According to LAK, a B substitutional on C (B(C)) in CInNb2 MAX phase (P63/mmc, No. 194) (1 in 8) has a density of states within about 0.4 eV of the Fermi energy of 0.411 states/eV per atom.
At the LAK level, hexagonal RhRu9 (P-6m2, No. 187) shows a density of states within about 0.4 eV of the Fermi energy of 0.843 states/eV per atom.
According to DFT (PBEsol), a Ca substitutional on Sc (Ca(Sc)) (next to 1 Cu, 3 Ir and 4 Zn) in rhombohedral CuIrSc4Zn2 (R-3m, No. 166) (1 in 16) (remark: doubtful: the average over energy may be far from the value at the Fermi level itself, and can even change the other way) has a density of states within about 0.4 eV of the Fermi energy of 0.653 states/eV per atom.
At the DFT (r2SCAN) level, Sb substituting for Si in MoSiC2 (P63mc) (1 in 8) shows a density of states within about 0.4 eV of the Fermi energy of 0.443 states/eV per atom.
According to DFT-LDA, a neutral Nb monovacancy (V(Nb)) in hexagonal CInNbSc (P63mc, No. 186) (32-atom cell) has a density of states within about 0.4 eV of the Fermi energy of 0.570 states/eV per atom.
At the DFT (PBE) level, a Ge substitutional on Sb (Ge(Sb)) in cubic AuSb2 (Pa-3, No. 205) (1 in 16) shows a density of states within about 0.4 eV of the Fermi energy of 0.430 states/eV per atom.
According to DFT-LDA, a neutral O monovacancy (V(O)) (next to 4 Cd and 2 Zn) in tetragonal CdO2Zn (P4/mmm, No. 123) (32-atom cell) (remark: doubtful: the average over energy may be far from the value at the Fermi level itself, and can even change the other way) has a density of states within about 0.4 eV of the Fermi energy of 0.033 states/eV per atom.
At the DFT (PBEsol) level, a Ge substitutional on Al (Ge(Al)) (next to 10 Al and 2 Ni) in orthorhombic Al3Ni (Cmmm, No. 65) (1 in 24) shows a density of states within about 0.4 eV of the Fermi energy of 0.423 states/eV per atom.
According to DFT (r2SCAN), tetragonal Al7Ca2Cu (P4mm, No. 99) has a density of states within about 0.4 eV of the Fermi energy of 0.241 states/eV per atom.
According to DFT (PBE), a neutral Cu monovacancy (V(Cu)) in trigonal AlCuNi (P3m1, No. 156) (27-atom cell) has a density of states within about 0.4 eV of the Fermi energy of 0.611 states/eV per atom.
According to AM05, a neutral Ag monovacancy (V(Ag)) in cubic AgAl2Pd (Fm-3m, No. 225) (32-atom cell) has a density of states within about 0.4 eV of the Fermi energy of 0.218 states/eV per atom.
According to DFT (PBE), F substituting for O (next to 1 Si) in MoSiO4 (Cmmm) (6.25% F) (remark: doubtful: the cells may differ in a second way, such as a distortion that only some of them made, so their differences needn't come from the stated change) has a density of states within about 0.4 eV of the Fermi energy of 0.189 states/eV per atom.
According to GFN1-xTB (tight binding), a neutral Ge monovacancy (V(Ge)) (site 2 of 2) in monoclinic CGeSi2 (Pm, No. 6) (32-atom cell) has a density of states within about 0.4 eV of the Fermi energy of 0.231 states/eV per atom.
At the DFT (PBEsol) level, stannite-type Cu2MnS4Sn shows a density of states within about 0.4 eV of the Fermi energy of 0.179 states/eV per atom, a degree of spin polarisation around EF of 14.13 % and a largest local magnetic moment (spin contribution) of 3.988 μ_B. In experiments on it, the ordered moment is 4.28 μB (single crystal, for Mn, 2 K, single-crystal neutron diffraction).
According to rSCAN, P substituting for C in Si4GeC3 (P-43m) (1 in 12) has a density of states within about 0.4 eV of the Fermi energy of 0.044 states/eV per atom.
According to DFT (PBE), trigonal CrN6Nb2Ta3 (P3, No. 143) has a density of states within about 0.4 eV of the Fermi energy of 0.331 states/eV per atom and a degree of spin polarisation around EF of 55.21 %.
According to DFT (PBEsol), V substituting for Ta in Ta2NbGe6 (C222) (1 in 8) has a density of states within about 0.4 eV of the Fermi energy of 0.361 states/eV per atom.
According to DFT (PBEsol), a neutral C interstitial in fcc Ir (Fm-3m) (27-atom cell) has a density of states within about 0.4 eV of the Fermi energy of 0.904 states/eV per atom.
At the DFT (r2SCAN) level, Ag (remark: doubtful) shows a density of states within about 0.4 eV of the Fermi energy of 0.256 states/eV per atom.
According to SCAN, a neutral Ge monovacancy (V(Ge)) in A15 GeNb3 (Pm-3n, No. 223) (32-atom cell) has a density of states within about 0.4 eV of the Fermi energy of 1.020 states/eV per atom.
According to DFT-LDA, trigonal C2Mo3Si2Ti (P3m1, No. 156) has a density of states within about 0.4 eV of the Fermi energy of 0.543 states/eV per atom.
According to r²SCAN+SOC, a neutral Au monovacancy (V(Au)) in trigonal Au2Li (P-3m1, No. 164) (under +1.2% of biaxial strain in the (0001) plane ({111} on the underlying cubic axes), 27-atom cell) (remark: doubtful) has a density of states within about 0.4 eV of the Fermi energy of 0.227 states/eV per atom.
According to optB88-vdW, a Sn substitutional on Si (Sn(Si)) (site 2 of 2) in orthorhombic Si4TaTi3 (Pmmm, No. 47) (25% Sn) has a density of states within about 0.4 eV of the Fermi energy of 0.610 states/eV per atom.
According to DFT (r2SCAN), MnP-type GePt has a density of states within about 0.4 eV of the Fermi energy of 0.265 states/eV per atom.
According to DFT (PBE), a neutral Ta-on-Nb antisite in TaNbC2 (P-6m2) (32-atom cell) has a density of states within about 0.4 eV of the Fermi energy of 0.227 states/eV per atom.
At the rev-vdW-DF2 level, a neutral S monovacancy (V(S)) (site 2 of 8) in trigonal Mo2S8TaW (P3m1, No. 156) (36-atom cell) shows a density of states within about 0.4 eV of the Fermi energy of 0.223 states/eV per atom.
At the WC level, a Mn substitutional on Cu (Mn(Cu)) (next to 4 Cu and 8 Ni) in tetragonal Cu3Ni5 (I4/mmm, No. 139) (16.7% Mn) (remark: doubtful) shows a density of states within about 0.4 eV of the Fermi energy of 1.149 states/eV per atom and a degree of spin polarisation around EF of -32.67 %.
According to DFT (PBE), monoclinic NbO8Ti2W (Pm, No. 6) has a density of states within about 0.4 eV of the Fermi energy of 0.417 states/eV per atom.
According to DFT (PBEsol), a neutral C-on-Ge antisite defect (C(Ge)) (3-fold site) in monoclinic C3Ge2Si4Sn (Cm, No. 8) (30-atom cell) has a density of states within about 0.4 eV of the Fermi energy of 0.119 states/eV per atom.
At the DFT (PBE) level, Ge substituting for As (10-fold site) in CoAgAs4 (R-3m) (25% Ge) shows a density of states within about 0.4 eV of the Fermi energy of 0.518 states/eV per atom.
At the DFT (PBEsol) level, monoclinic IrPtSi2 (Cm, No. 8) shows a density of states within about 0.4 eV of the Fermi energy of 0.156 states/eV per atom.
At the DFT (r2SCAN) level, a neutral C monovacancy (V(C)) in tetragonal CHf2N2Ti (I4/mmm, No. 139) (30-atom cell) shows a density of states within about 0.4 eV of the Fermi energy of 0.291 states/eV per atom.